stibnite-type bismuth(III) sulfide by r²SCAN+D3(BJ) => E_form -0.52 eV atom⁻¹ [experiment: formation enthalpy = -143.1 kJ/mol, or -0.2966 eV/atom (298 K, tabulated standard enthalpy of formation)]
PtZn2In (I-4m2), on the lattice of PtAu2In by DFT-r2SCAN => avg. NN distance rNN 2.885 angstrom, mean distance d_avg of the 12 nearest atoms from the Zn site 2.915 angstrom